DFT results

Crystal & Symmetry & Case & Theory & Remark & Result & experiment \\
\hline
Ga$_4$S$_3$Se & P3m1, No. 156 & substitutional iodine on the selenium site (I$_{Se}$), 1 in every 4 substituted & revPBE+D3(BJ) & doubtful: it includes the strain energy of another functional's geometry & substitution energy 1.20 eV & - \\
2H-MoTe$_2$ & - & freestanding sheet, 3-layer & r2SCAN & - & ionization energy 4.95 eV & MoTe2 (P63/mmc): ionisation energy = 4.9 eV ((0001) face, photoemission) \\
MnP-type GePt(010) surface & Pnma, No. 62 & 7.4 Å thin film & SCAN & doubtful: it includes the strain energy of another functional's geometry & surface energy 1.37 J/m2 & - \\
C$_2$Hf$_5$N$_3$(110) surface & I4/mmm, No. 139 & 9.1 Å thin film & PBEsol & - & mean distance to the nearest neighbour 2.184 Å; distance between the film's outermost nuclei 6.979 Å; shortest distance between two atoms 2.081 Å & - \\
RuCoAl4 & R-3m & neutral Al vacancy (10-fold site), 24-atom cell, from the pure elements & PBEsol & - & defect formation energy 2.64 eV & - \\
Ti2CN & R-3m & neutral H interstitial, 28-atom cell & LDA & - & density of states within about 0.4 eV of the Fermi level 0.319 states/eV per atom & - \\
MoSe$_2$ & P2$_1$/m, No. 11 & - & r2SCAN+D3(BJ) & - & volume 20.9 Å³/atom & - \\
Li$_2$NbO$_6$Ta & R3, No. 146 & - & PBE & - & energy of mixing from LiNbO3 and LiTaO3 in the R-3 structure 1.095 meV/atom & - \\
galena (PbS) & Fm-3m & (001) surface, 11.8 Å film & LAK & - & calculated band gap 1.89 eV & bulk PbS (Fm-3m): band gap = 0.41 eV (powder, diffuse reflectance) \\
GeHfN$_4$Si & I2$_1$2$_1$2$_1$, No. 24 & - & PBE & - & energy of formation -0.86 eV/atom & - \\
O$_6$Sr$_2$TiZr & Fm$\bar{3}$m, No. 225 & - & PBE & doubtful: it includes the strain energy of another functional's geometry & energy of mixing from SrTiO3 and SrZrO3 in the Pm-3m structure 1.668 meV/atom & - \\
SeTeW & P6$_3$mc, No. 186 & freestanding sheet, 3-layer & PBE & doubtful & electron affinity 5.14 eV & - \\
Mg$_4$SSe$_3$ & Pm$\bar{3}$m, No. 221 & - & PET-OMat-S (machine-learned potential) & - & highest zone-centre vibration of the computed cell 228.4 cm⁻¹; energy of mixing from MgS and MgSe in the Fm-3m structure 16.40 meV/atom & - \\
HgTe$_3$Zn$_2$(11$\bar{2}$0) surface & P3m1, No. 156 & 8.8 Å thin film & LDA & - & electron affinity 4.10 eV & - \\
AsGa$_5$InP$_5$ & P1, No. 1 & - & r2SCAN & - & volume 21.7 Å³/atom & - \\
Cs & Fm$\bar{3}$m, No. 225 & - & r2SCAN & - & density of states within about 0.2 eV of the Fermi level 1.179 states/eV per atom; mean Fermi velocity 5.847 10⁵ m/s & - \\